WC run on La2NiZn [Amm2, no. 38] finished: electronic DOS in a window of about ±0.2 eV centered on the Fermi energy = 1.038 states/eV per atom, ⟨vF⟩ = 2.192 10⁵ m/s
MACE-MPA-0 (machine-learned potential) run on BCdCl2O3RbZn [R3, no. 146] finished: bulk modulus K = 30 GPa
PBEsol run on Ge2SiSn [Pmm2, no. 25], uniaxially strained by -1.6% along [100] finished: elastic strain energy = 2.092 meV atom⁻¹, uniaxial stress (+ tensile, − compressive) = -1.736 GPa
PET-OMat-S (machine-learned potential) run on CaK2STe2Zn [Cm, no. 8] finished: polycrystalline shear modulus in the Voigt-Reuss-Hill approximation = 8.57 GPa, isotropic Young's modulus in the Voigt–Reuss–Hill (VRH) scheme = 22.13 GPa, Poisson's ratio (Voigt–Reuss–Hill average) = 0.292, longitudinal sound speed in the polycrystalline material = 3.002 km/s, speed of sound (shear waves, polycrystal) = 1.628 km/s, elastic Debye temperature θD = 166.0 K
PBEsol run on Au2HgSeSnTe3 [Cm, no. 8] finished: heat of formation = -0.07 eV/atom
r2SCAN-L run on Al2MoPt [P4/mmm, no. 123], -2% biaxial strain parallel to (001) finished: mean atomic volume = 14.6 Å^3/atom
PBEsol run on K2Li2Se4Zr [C2/m, no. 12] finished: bulk modulus K = 33 GPa
r2SCAN run on Sc2In3AlN6 [C2/m] finished: lowest optical-branch frequency at the BZ center (negative for an imaginary mode) = 118.0 1/cm, lattice thermal conductivity at 300 K, averaged over x, y and z = 6.059 W m-1 K-1, isotopically pure lattice thermal conductivity κ_pure at 300 K, averaged over x, y and z = 6.061 W m-1 K-1
HISS run on TiCu2Sb [P4/mmm] finished: elastic Debye temperature θD = 377.0 K
r2SCAN+D4 run on Al2CaTe4 [P4/nbm, no. 125], -0.5% biaxial strain parallel to (001) finished: ε∞ (isotropic average) = 7.018, mean long-wavelength refractive index = 2.649
PBEsol run on As4CaMg5 [P-3m1, no. 164] finished: lowest optical-branch frequency at the BZ center (negative for an imaginary mode) = 63.91 1/cm
evGW0@r2SCAN run on tetradymite-type Bi2Te2Se [R-3m], +3.6% shear strain between [11-20] and [1-100] finished: computed band gap Eg = 0.62 eV [measured: unstrained Bi2Te2Se (kawazulite, rhombohedral tetradymite-type, R-3m): band gap 0.3 eV (single crystal, 295 K, infrared reflectance with Kramers-Kronig analysis)]
HSE06 run on InV3 [Cmmm, no. 65] (remark: doubtful: the cell is unstable against strain in DFT) finished: polycrystalline shear modulus in the Voigt-Reuss-Hill approximation = 36.65 GPa, isotropic Young's modulus in the Voigt–Reuss–Hill (VRH) scheme = 101.9 GPa, Poisson's ratio (Voigt–Reuss–Hill average) = 0.390, longitudinal sound speed in the polycrystalline material = 5.272 km/s, speed of sound (shear waves, polycrystal) = 2.238 km/s, elastic Debye temperature θD = 304.2 K
r2SCAN+D3(BJ) run on ISSc [R-3m, no. 166] finished: computed band gap Eg = 1.89 eV
HSE06+D3 run on Se2Te [C2, no. 5], uniaxially strained by +1.6% along [010] (remark: without LO-TO splitting) finished: highest phonon wavenumber at q = 0 (without LO–TO splitting) = 236 1/cm
HISS run on AgW5 [Cmmm, no. 65], +1% biaxial strain parallel to (001) finished: computed band gap Eg = 0.00 eV